DFT results

PET-OMat-S (machine-learned potential) gives ordered Sn0.125Ge0.625Si0.25 in Cmm2 (+4.5% (001) biaxial strain) a volume of 25.6 Å³ per atom.
r²SCAN+rVV10 predicts that TlCaSeI in R3m has a volume of 33.4 Å³ per atom.
DFT-LDA gives NaGeSb in R3m a volume of 26.6 Å³ per atom.
DFT (r2SCAN) gives alpha-cristobalite GeO2 (+1.5% axial strain in the [100] direction) a volume of 14.9 Å³ per atom. In the lab, unstrained GeO2 (P42/mnm) shows a volume of 9.20 Å³/atom (diffraction).
DFT (r2SCAN) predicts that ordered Na1.5Li0.5SrO2 in Cm (+1% (100) biaxial strain) has a volume of 14.7 Å³ per atom.
SevenNet-0+D3(BJ) (machine-learned potential) predicts that cubic RbBH4 in F-43m has a volume of 13.6 Å³ per atom.
AM05 gives PtNiSi2 in P4mm a volume of 12.8 Å³ per atom.
PBEsol0 predicts that InBNP in P3m1 has a volume of 13.5 Å³ per atom.
SevenNet-0 (machine-learned potential) gives ScMgPt2Al in I-4m2 a volume of 18.6 Å³ per atom.
r²SCAN-L predicts that Mg2GeO4 in Fd-3m (+3.6% uniaxial strain along [001]) has a volume of 10.2 Å³ per atom. In the lab, unstrained Mg2GeO4 (Fd-3m) shows a volume of 10.01 Å³/atom (diffraction).
DFT (r2SCAN) predicts that NiAs-type MgTe has a volume of 26.3 Å³ per atom. Experimentally, MgTe (P63mc) has a volume of 32.42 Å³/atom (diffraction).
DFT (r2SCAN) gives rock-salt ZrC in Fm-3m (-1% uniaxial strain along [111]) a volume of 13.0 Å³ per atom. When unstrained ZrC (Fm-3m) is measured, the volume is 12.98 Å³/atom (298 K, diffraction).